{"formula": "monoclinic HfTa3N6", "sg": "C2/m", "case": "wavelength: 633, thickness: 10", "xc": "DFT (PBE)", "least plasma energy over polarisations [eV]": 2.34, "width of the clear window above the lowest plasmon [eV]": 0.00, "reflectance at 633 nm [%]": 35, "plasmonic quality −ε1/ε2 at 633 nm": 0.00, "lightness L*": 69, "redness a*": -4}
{"formula": "monoclinic SrMgGe2O6", "sg": "C2/m", "xc": "hybrid DFT (HSE06)", "calculated least direct gap [eV]": 5.76, "density [g/cm³]": 4.56}
{"formula": "monoclinic AgNbBr3Cl3", "sg": "C2", "xc": "r2SCAN+rVV10", "formation energy [eV per atom]": -1.09}
{"formula": "rhombohedral CaGeO3", "sg": "R-3c", "xc": "hybrid DFT (HSE06)", "volume [Å³ per atom]": 10.3, "measured": "CaGeO3 (Pnma): volume = 10.32 Å³/atom (diffraction)"}